Benchmark for Cd2SnO4 (Pbam)

Volume. Calculations give 12.64 Å³/atom with PBEsol, 12.58 Å³/atom with r²SCAN+D4, 12.59 Å³/atom with r²SCAN+D3(BJ)-ATM, 13.21 Å³/atom with PBE, 12.65 Å³/atom with PBE0, 12.66 Å³/atom with HSE06, 13.2 Å³/atom with MACE-MPA-0 (machine-learned potential), 13.17 Å³/atom with LAK, 13.52 Å³/atom with revPBE, 12.38 Å³/atom with LDA, 12.68 Å³/atom with r2SCAN, 13.64 Å³/atom with RPBE, 13.01 Å³/atom with optB88-vdW and 12.35 Å³/atom with HSE06+D3. Measurements give 12.51 Å³/atom (diffraction).